compound & space group & case & experiment & functional & remark & result \\
\hline
Co$_{4}$Cu & - & (110)-cut slab, about 12 Å thick ({210} on the underlying cubic axes), with Pt for the outermost Co & - & PBEsol+DMFT & - & largest lasting moment of a d shell in the paramagnet 1.400 μB; largest instantaneous moment of a d shell 1.815 μB; mass enhancement of the quasiparticles 2.704 \\
Fe5O8 & C2/m & - & - & GGA-PBEsol & - & theoretical band gap 0.0 eV \\
Nb$_{4}$InC$_{2}$Se & P$\bar{6}$m2, #187 & - & - & GGA-PBEsol & - & energy of formation -0.6 eV per atom \\
Ru$_{2}$Co$_{2}$NiAl$_{5}$ & Amm2, #38 & - & - & r²SCAN+rVV10 & - & density of states within about 0.2 eV of the Fermi level 0.260 states/eV per atom; spin polarisation near the Fermi level 9.46 %; largest spin moment on one atom 0.435 μB \\
TiSn3S6Se2 & P-3m1 & neutral S interstitial, 36-atom cell & - & DD-RSH-CAM & - & theoretical widest gap near the Fermi level 1.019 eV; theoretical gap between filled and empty levels 1.019 eV \\
AgCuInGaSe$_{4}$ & I$\bar{4}$, #82 & copper-site lead, 1 in 4 & - & PBEsol+D3(BJ) & doubtful: it includes the strain energy of another functional's geometry & substitution energy 0.9 eV \\
CeSn & P63/mmc & (10-10) surface, 11.3 Å film & - & r²SCAN & - & surface energy 0.7 J/m² \\
MgCd$_{2}$Zn$_{3}$Se$_{6}$ & Cm, #8 & cadmium-site gallium (site 2 of 2), 1 in 6 & - & DD-r²SCANH & doubtful & net spin moment of the cell 1 μB \\
CuAgZnSiSe$_{2}$Te$_{2}$ & C2, #5 & - & - & BEEF-vdW & - & theoretical band gap 0.0 eV \\
Y$_{5}$Bi$_{4}$S & I4/m, #87 & (001) face, 9.2 Å film & - & PET-OMAD-S (machine-learned potential) & - & surface energy 0.5 J/m² \\
Sr$_{2}$Hg$_{4}$In$_{2}$BiSb & Cm, #8 & - & - & HSE & doubtful: it includes the strain energy of another functional's geometry & energy of formation -0.4 eV per atom \\
InGa4P5 & R3m & (11-20) surface, 3.9 Å film & - & HISS & - & ionization potential 6.3 eV \\
Fe$_{3}$S$_{4}$ & C2/m, #12 & - & Fe3S4 (Fd-3m): net moment = 0.534 μB/atom (at 5 K, from the saturation magnetisation, on a powder of microcrystals) & PBEsol+SOC & - & net moment 0.5 μB per atom \\
BaMgSi & Pnma & (010) surface, 11.9 Å film & - & HISS+SOC & - & theoretical band gap 0.4 eV \\
YZr$_{11}$ & P6/mmm, #191 & - & - & r²SCAN & - & lattice constant a 10.23 Å; lattice constant c 3.188 Å \\
BeHg6Te7 & R3 & neutral Te interstitial, 28-atom cell, from the pure elements & - & r²SCAN+SOC & doubtful: it includes the strain energy of another functional's geometry & defect formation energy 1.5 eV \\
Y$_{2}$Ge$_{3}$ & Immm, #71 & (001) face, 12.5 Å film & - & HSE & - & theoretical band gap 0.0 eV \\
ScInAl & P$\bar{6}$m2, #187 & (11$\bar{2}$0) face, 11.6 Å film & - & r²SCAN & - & work function 4.3 eV \\
rutile VO$_{2}$ & P4$_{2}$/mnm, #136 & vanadium-site titanium, 1 in 8 & - & HSE & doubtful: the cells may be in different spin or electronic states, so their differences needn't come from the stated change & density of states within about 0.4 eV of the Fermi level 0.002 states/eV per atom \\
HfZr$_{12}$Zn$_{3}$ & P4/mmm, #123 & neutral zirconium vacancy (site 2 of 5), 32-atom cell & - & HISS & - & density of states within about 0.4 eV of the Fermi level 0.724 states/eV per atom \\
Sr$_{2}$O$_{5}$I & C2, #5 & (100) face, 9.1 Å film & - & vdW-DF-cx & - & work function 3.5 eV \\
Gd$_{2}$O$_{2}$Te & I4/mmm, #139 & (101) face, 11.2 Å film & - & HSE & - & ionization potential 3.0 eV \\
MgZn$_{2}$S$_{3}$ & Cmc2$_{1}$, #36 & neutral interstitial oxygen, 48-atom cell, from the pure elements & - & MS1 & doubtful: it includes the strain energy of another functional's geometry & defect formation energy -0.8 eV \\
Ni$_{7}$Zn$_{3}$ & C2/m, #12 & (010) face, 5.4 Å film & - & GGA-PBEsol & - & surface energy 2.2 J/m² \\
La$_{2}$MnGaO$_{6}$ & R$\bar{3}$, #148 & - & - & PBEsol+U & - & net moment 0.4 μB per atom \\
YPd$_{8}$Ga$_{4}$ & C2/m, #12 & gallium-site indium, 1 in 8 & - & MACE-MPA-0 (machine-learned potential) & - & substitution energy 0.8 eV \\
NbW$_{6}$Mo & P4/mmm, #123 & neutral molybdenum antisite on the tungsten site (site 3 of 3), 32-atom cell & - & HSE & - & density of states within about 0.4 eV of the Fermi level 0.321 states/eV per atom \\
In$_{2}$Te & P$\bar{3}$m1, #164 & (0001) face, 22.1 Å film & - & r²SCAN+SOC & - & work function 3.8 eV \\
Y$_{5}$PdIn$_{4}$ & P4/mmm, #123 & (101) face, 6.9 Å film & - & PET-OMAD-S (machine-learned potential) & - & surface energy 1.1 J/m² \\
Cs$_{2}$PSe$_{5}$ & P$\bar{1}$, #2 & neutral cesium vacancy (8-fold site), 32-atom cell, from the pure elements & - & r²SCAN+D3(BJ)-ATM+SOC & doubtful: it includes the strain energy of another functional's geometry & defect formation energy 4.1 eV \\
Au$_{8}$Sn & I4/mmm, #139 & - & - & PET-OMAD-S (machine-learned potential) & - & shear modulus (Hill average) 12.52 GPa; Young's modulus (Hill average) 36.48 GPa; elastic constant C11 163.0 GPa; elastic constant C12 127.1 GPa; elastic constant C13 135.2 GPa; elastic constant C33 157.5 GPa \\
Sc$_{2}$IrCoGa$_{4}$ & Amm2, #38 & (010) face, 10.2 Å film & - & BLYP & - & work function 3.7 eV \\